Simulation summary

## ZrRuMnAl (space group F-43m, no. 216)
r2SCAN+SOC results
net magnetic moment μ: 0.91 μB/atom

## Mn2As2O7 (space group C2/m, no. 12), collinear AFM, moments changing sign from one (100) plane to the next
optPBE-vdW results
net magnetic moment μ: 0.00 μB/atom

## Ti3VS3Se5 (space group P3m1, no. 156), -1.5% axial strain in the [1-100] direction
rev-vdW-DF2 results
net magnetic moment μ: 0.06 μB/atom

## Cr3AlN2 (space group P6_3/mmc, no. 194), same cell size and shape as Ti3AlN2
r2SCAN results
net magnetic moment μ: 1.34 μB/atom

## MnFe4Pt15 (space group P4/mmm, no. 123)
SOGGA results
net magnetic moment μ: 1.09 μB/atom

## Mg2In3MnS8 (space group R-3m, no. 166), at 1 GPa
r2SCAN results
net magnetic moment μ: 0.29 μB/atom

## SrCrO2 (space group P4/mmm, no. 123), +2% equibiaxial strain in (100)
PBEsol results
net magnetic moment μ: 0.00 μB/atom

## Cu2Zn2F7 (space group C2/m), on the lattice of Ag2Zn2F7
HSE06 results
net magnetic moment μ: 0.09 μB/atom

## NaNdO2 (space group R-3m, no. 166)
PBEsol+SOC results
net magnetic moment μ: 0.74 μB/atom

## FeRuPt4Ni4 (space group P4mm, no. 99), (110) biaxial strain, ε∥ = +1.5%, ε⊥ = 0
HSE06 results
net magnetic moment μ: 1.09 μB/atom

## Fe2MnNi (space group Fm-3m), on the lattice of Fe2MnPt
PBEsol+SOC results
net magnetic moment μ: 2.36 μB/atom

## Co7Ge (space group Pmm2, no. 25)
PBEsol results
net magnetic moment μ: 1.23 μB/atom

## Pd2PtFe5 (space group Cmmm, no. 65)
PBEsol results
net magnetic moment μ: 1.84 μB/atom

## Mg2MoO4 (space group C2/c, no. 15)
HSE06 results
net magnetic moment μ: 0.29 μB/atom

## CrIn2Se2S2 (space group Imma, no. 74), collinear AFM, moments changing sign from one (110) plane to the next
r2SCAN results
net magnetic moment μ: 0.00 μB/atom

## MnFe3Ni12 (space group P4/mmm, no. 123), +0.5% axial strain in the [110] direction
r2SCAN results
net magnetic moment μ: 1.35 μB/atom

## Mn2CoS2O4 (space group Cm, no. 8), under uniaxial strain of +1.6% in the [010] direction, other dimensions fixed
rev-vdW-DF2 results
net magnetic moment μ: 0.57 μB/atom

## FeRh4AuGa2 (space group P4/mmm), +1.5% biaxial strain in the (001) plane
r2SCAN results
net magnetic moment μ: 0.62 μB/atom

## IrCo3Ni (space group Imm2, no. 44), (010) biaxial strain, ε∥ = +2%, ε⊥ = 0
SOGGA results
net magnetic moment μ: 0.00 μB/atom

## Mg3CuO4 (space group Cmmm, no. 65)
HSE06 results
net magnetic moment μ: 0.12 μB/atom

## VPt2S6 (space group P-3m1, no. 164), at 4 GPa
rev-vdW-DF2 results
net magnetic moment μ: 0.13 μB/atom

## SrLaVO4 (space group I4mm, no. 107)
BLYP results
net magnetic moment μ: 0.28 μB/atom

## C4H12Br4FeAs (space group F-43m), +3% shear strain between [001] and [110]
r2SCAN+rVV10 results
net magnetic moment μ: 0.23 μB/atom

## Y2MnZrS6 (space group R3, no. 146), -1.6% equibiaxial strain in (10-10)
r2SCAN results
net magnetic moment μ: 0.50 μB/atom

## Pd8Ni3Pt (space group P1, no. 1), under uniaxial strain of +1.6% in the [100] direction, other dimensions fixed
HSE06 results
net magnetic moment μ: 0.53 μB/atom

## PbFe4As10O22 (space group P-1), -1% biaxial strain in the (001) plane
LDA results
remark: not the ground state
net magnetic moment μ: 0.54 μB/atom

## fcc Fe (space group Fm-3m, no. 225), -1.5% axial strain in the [110] direction
MS-B86bl results
net magnetic moment μ: 2.65 μB/atom
experiment: Fe (fcc, Fm-3m): saturation moment per atom = 2.5 μB (film, metastable fcc, epitaxial, high-spin, lattice constant 3.65 A)

## Co2PtNi (space group Pmma, no. 51)
rMS-RPBEl results
net magnetic moment μ: 1.19 μB/atom

## VZrPt2S8 (space group P3m1)
SCAN results
net magnetic moment μ: 0.09 μB/atom

## fcc Co, under uniaxial strain of -3% in the [001] direction, other dimensions fixed
PBEsol results
net magnetic moment μ: 1.59 μB/atom
experiment: unstrained Co (Fm-3m): net moment = 1.75 μB/atom (extrapolated to 0 K, by extrapolation from cubic alloys)

## Mn2Co4SiGe (space group P4/mmm)
HSE06 results
net magnetic moment μ: 1.30 μB/atom

## Co3CuAl4 (space group P3m1, no. 156), same cell size and shape as Co3CuIn4
HISS results
remark: doubtful: a control may not isolate what it is meant to, or may not be quite as described
net magnetic moment μ: 0.79 μB/atom